monoclinic zirconia (space group P21/c, #14) by HSE06@PBE -> calculated bandgap energy 5.58 eV; vs measured: band gap 5.5 eV
KBa2AsBr2 (space group Amm2, #38) by PET-OMat-S (machine-learned potential) -> volume 39.7 Å³/atom
Zr2SiGe (space group P21/m), (010) surface, 5.8 Å film by rev-vdW-DF2 (remark: doubtful: it includes the strain energy of another functional's geometry) -> surface energy γ 1.87 J m-2
Y2Sc3N5 (space group C2/m, #12) by PET-MAD-S 1.6 (machine-learned potential) -> formation energy -2.08 eV/atom
(110)-oriented zinc-blende gallium phosphide surface (space group F-43m, #216), thickness t = 7.7 Å by HSE06@PBE -> calculated bandgap energy 1.93 eV; vs measured: bulk GaP (zincblende, F-43m): band gap 2.27 eV (300 K)
CuPt-ordered Ga2AsSb (space group R3m), (11-20) surface, 8.3 Å film by LDA -> ionization energy 4.93 eV
orthorhombic PtSi (space group Pnma), Al substituting for Si, 1 in 16 by r2SCAN -> density of states N(E) averaged over approximately EF ± 0.4 eV 0.233 states/eV per atom
(010)-oriented SnGe2 surface (space group Imm2, #44), d_slab = 12.8 Å, hydrogen termination by PBE+D3 -> surface formation energy with respect to the bulk and H2 molecules 0.546 J m-2
PtSeTe (space group P3m1, #156) by r2SCAN (remark: doubtful) -> density of states N(E) averaged over approximately EF ± 0.4 eV 0.289 states/eV per atom
Zr3Si3N8 (space group R3), Ge substituting for Si, 1 in 6 by PBE -> unit-cell parameter a 9.844 Å, c-axis length 6.349 Å, ⟨d⟩ from the doped site to its 4 NNs 1.947 Å, relative change in volume per atom -1.243 %
WGeSi, film with its surfaces parallel to the (100) planes, with a thickness of about 8 Å by PBE -> density of states N(E) averaged over approximately EF ± 0.2 eV 0.543 states/eV per atom
rutile VO2 (space group P42/mnm), (100) surface, 9.2 Å film by PBE -> surface energy γ 0.47 J m-2
Ir3Te2Se4 (space group Cm, #8) by PBEsol -> formation energy -0.34 eV/atom
Cs2PtCl3F3 (space group Fmm2), neutral Cl-on-Pt antisite, 36-atom cell by r2SCAN (remark: doubtful: the cell's symmetry or starting geometry may have kept it from a lower structure) -> mean outward NN displacement Δr around the defect -0.125 Å, maximum change in position of a host atom 0.528 Å
Mg2Zn3O5 (space group R3m, #160), Mg_i^{0}, 30 atoms per supercell by PBE -> calculated largest gap near EF 0.497 eV, calculated gap between the highest occupied and lowest unoccupied levels 0.497 eV; vs measured: Zn0.6Mg0.4O (alloy, wurtzite, P63mc): optical gap 4.35 eV (film, 298 K, direct-gap plot, excitonic edge, barrier layer, optical transmittance)
bcc indium, Bi_In, 1/32 substitution by r2SCAN (remark: doubtful) -> density of states N(E) averaged over approximately EF ± 0.4 eV 0.538 states/eV per atom
halite (sodium chloride), Li_i^{0}, Na-rich limit, 32-atom supercell by AM05 (remark: doubtful: it includes the strain energy of another functional's geometry) -> formation energy 2.04 eV
Sc5InN6 (space group P2/m) by HSE06 -> calculated largest gap near EF 1.571 eV, calculated gap between the highest occupied and lowest unoccupied levels 1.571 eV
Al2TeSe (space group R3m, #160), isolated sheet, 3 ML by HSE06@PBE -> calculated lowest direct band-gap energy E_dir 2.311 eV
In2Al3P3As2 (space group R3m, #160) by PET-MAD-S 1.6 (machine-learned potential) -> formation energy -0.54 eV/atom
hcp osmium, Pt_Os, 1/36 substitution by PBE+rVV10L -> density of states N(E) averaged over approximately EF ± 0.4 eV 0.609 states/eV per atom
Ga3P2As (space group Imm2), (010) surface, 5.9 Å film by PET-OMat-S (machine-learned potential) -> surface energy γ 0.76 J m-2
RhCo (space group P-6m2), neutral Rh vacancy, under +2% of biaxial strain in the (0001) plane, 36-atom cell by PBEsol -> density of states N(E) averaged over approximately EF ± 0.4 eV 1.299 states/eV per atom, DOS spin polarization near EF -12.50 %, total spin magnetic moment of the cell 43.08 μB, maximum local spin moment 1.941 μB
CdIn2O4 (space group I41/amd) by PBEsol -> unit-cell parameter a 6.512 Å, c-axis length 9.207 Å
MoSeTe, isolated sheet by HSE06@PBE (remark: doubtful) -> calculated largest gap near EF 0.518 eV, calculated gap between the highest occupied and lowest unoccupied levels 0.518 eV
(10-10)-oriented In2GaAl3N6 surface (space group P31m, #157), thickness t = 14.8 Å by MACE-MPA-0+D3(BJ) (machine-learned potential) -> surface energy γ 1.82 J m-2
Li2CuSn (space group F-43m, #216), Ni_Cu, doped with 12.5% nickel by r2SCAN -> unit-cell parameter a 6.236 Å, ⟨d⟩ from the doped site to its 8 NNs 2.666 Å, relative change in volume per atom -0.719 %
(001)-oriented B1 barium oxide surface, thickness t = 16.8 Å by HSE06@PBE -> calculated bandgap energy 3.35 eV; vs measured: bulk BaO (rocksalt, Fm-3m): band gap 4.0 eV
(001)-oriented rutile titanium dioxide surface, thickness t = 7.4 Å by PBE -> ionization energy 5.68 eV; vs measured: ionisation energy 7.36 eV (single crystal, (001) face, photoelectron spectroscopy)
WMoO6 (space group P21, #4) by r2SCAN0 -> calculated largest gap near EF 3.475 eV, calculated gap between the highest occupied and lowest unoccupied levels 3.475 eV
Li2TaNbO6 (space group R-3, #148), W_Nb, 1/4 substitution by PBEsol -> unit-cell parameter a 5.167 Å, c-axis length 13.73 Å, ⟨d⟩ from the doped site to its 6 NNs 1.935 Å, relative change in volume per atom 0.060 %
(110)-oriented TiTaSi4 surface (space group F222, #22), thickness t = 8.3 Å by PBE -> surface energy γ 2.40 J m-2